First-principles data

Q: What does r²SCAN give for Ba3LaZr4Sb4 [P4/nmm]?
A: The volume is 33 Å³/atom.

Q: What does r2SCAN+rVV10 give for CaTi2N3 [P-3m1]?
A: The volume is 11 Å³/atom.

Task: estimate the r²SCAN result for W7Mn5Zn2Si22 [P4/mmm].
Answer: volume 13 Å³/atom

Task: estimate the r²SCAN result for Ba3Ir2O9 [P63/mmc].
Answer: volume 15 Å³/atom

Q: What does r2SCAN+U give for Sr16Co7PtMo8O48 [P-1]?
A: The volume is 13 Å³/atom.

Task: estimate the HSE06 result for LaSiCN [I212121].
Answer: volume 14 Å³/atom

Measurements on PrNi5 (P6/mmm) find a volume of 14.12 Å³/atom (diffraction).
Task: estimate the r²SCAN result for PrNi5 [P6/mmm].
Answer: volume 14 Å³/atom

When TaNi3 (Pmmn) is measured, the volume is 12.34 Å³/atom (diffraction).
Q: What does r²SCAN give for D0a TaNi3?
A: The volume is 12 Å³/atom.

Q: What does r²SCAN give for SiB2S [I-42d]?
A: The volume is 12 Å³/atom.

Q: What does r2SCAN+rVV10 give for ordered Hg0.5Cd0.5Te [I-42m]?
A: The volume is 34 Å³/atom.

Q: What does r2SCAN+rVV10 give for CaSnTe2 [Cmcm]?
A: The volume is 32 Å³/atom.

Experimentally, Ag2SiO3 (P212121) has a volume of 13.35 Å³/atom (diffraction).
Task: estimate the r²SCAN result for Ag2SiO3 (silver metasilicate) [P212121].
Answer: volume 13 Å³/atom